Within RPBE, Hf2SnSiO8 [Cmm2] is found to have a computed energy gap of 3.16 eV.

InGaSe3 [R3c] was studied in GGA-PBE, where its computed energy gap equals 0.00 eV.

Within HSE06@PBE, In3Ga5Se6S2 [P3m1] ((0001) biaxial strain, ε = -1%) is found to have a computed energy gap of 1.71 eV.

lithium zinc antimonide [P63mc] (uniaxial strain ∥ [010]: +2.4%) was studied in DFT-LDA, where its computed energy gap equals 0.26 eV.

Within DFT-LDA, orthorhombic tridymite (silicon(IV) oxide) [C2221] (uniaxial strain ∥ [010]: -1.5%) is found to have a computed energy gap of 5.61 eV. Measurements on unstrained SiO2 (quartz, P3121) find a band gap of 9.0 eV (approximate).

Within optB86b-vdW, CuZn2ScSe4 [I-42m] is found to have a computed energy gap of 1.32 eV.

Zn2SSe [P-4m2] (uniaxial strain ∥ [001]: +1.2%) was studied in GLLB-SC, where its computed energy gap equals 2.58 eV.

Within HSE, 6H-carborundum [P63mc] is found to have a computed energy gap of 2.96 eV. Measurements on SiC (P63mc) find a band gap of 3.0 eV (6H, indirect).

alpha-lead(II) orthovanadate was studied in HSE, where its computed energy gap equals 3.96 eV.

Within HSE06@PBE, Ta2O5 [Pmmn] (+1.5% uniaxial strain along [010]) (remark: doubtful: the cell may not be fully relaxed) is found to have a computed energy gap of 4.00 eV. In the lab, unstrained Ta2O5 (phase not stated) shows a band gap of 4.2 eV (300 K).

TiO2 [P6222] (-2% biaxial strain in the (10-10) plane) was studied in B3LYP, where its computed energy gap equals 5.17 eV. In the lab, unstrained TiO2 (phase not stated) shows a band gap of 3.0 eV (298 K).

Within PBE0@PBE, an atomically thin sheet of Mg2IBr3 is found to have a computed energy gap of 5.32 eV.

α-BiB3O6 [C2] was studied in GW (G₀W₀@PBE), where its computed energy gap equals 5.79 eV. Measurements on it find a band gap of 4.55 eV (single crystal).

Within HSE03, 4H-GeC [P63mc] (started as P63mc (form 2)) is found to have a computed energy gap of 2.78 eV.

ZrSi2O6 [C222] was studied in PBE0, where its computed energy gap equals 7.47 eV.

HfTiV2O8 [Cmm2] ((010) biaxial strain, ε = +1%) was studied in r²SCAN, where its computed energy gap equals 0.00 eV.

Within GGA-PBEsol, RePtNiGa [F-43m] (same cell size and shape as MnPtNiGa) is found to have a computed energy gap of 0.00 eV.

In6GaAlN8 [Pm] was studied in GLLB-SC, where its computed energy gap equals 0.63 eV.

titanium monoarsenide [P63/mmc] ((0001) biaxial strain, ε = +2%) was studied in GGA-PBE, where its computed energy gap equals 0.00 eV.

Within HSE06@PBE, an atomically thin sheet of ZrPtS2Se2 is found to have a computed energy gap of 1.22 eV.

Within GGA-PBEsol, ZrNi2 [Fd-3m] (at 3 GPa) is found to have a computed energy gap of 0.00 eV.

MgCd2Zn2S5 [R3m] (at 4 GPa) was studied in HSE06+D3(BJ)-ATM, where its computed energy gap equals 2.77 eV.

Within optB88-vdW, SrCaAsI [Pmm2] is found to have a computed energy gap of 0.60 eV.

Within HSE06@PBE, Al8Se5S3 [P3m1] is found to have a computed energy gap of 1.94 eV.

An atomically thin sheet of Nb2Se3S was studied in HSE03, where its computed energy gap equals 0.00 eV.

Within GLLB-SC, W4STe7 [Pm] is found to have a computed energy gap of 1.02 eV.

Cu3TaSe4 [P-43m] (on the lattice of Cu3TaS4) was studied in GGA-PBE, where its computed energy gap equals 1.53 eV. In the lab, unstrained Cu3TaSe4 (sulvanite, P-43m) shows a band gap of 2.35 eV.

Within GGA-PBEsol, Ruddlesden–Popper Sr3Co2O5Cl2 is found to have a computed energy gap of 0.00 eV.

Cd7HgSe8 [Cm] was studied in HSE06@PBE, where its computed energy gap equals 1.22 eV.

Within vdW-DF-cx, W3MoS8 [Imm2] (+1.5% shear, axes [001] and [010]) (remark: doubtful: the k-points may have missed a band edge, or a crossing of bands) is found to have a computed energy gap of 0.83 eV. Experiment gives Mo0.25W0.75S2 (alloy, P63/mmc) a band gap of 2.27 eV (1 layer, 300 K, scanning tunnelling spectroscopy).

Within GGA-PBE, Ta4N5 [I4/m] (+2% biaxial strain in the (110) plane, other dimensions held) is found to have a computed energy gap of 0.00 eV.

Ca2NF [P-3m1] was studied in GW (G₀W₀@PBEsol), where its computed energy gap equals 2.50 eV.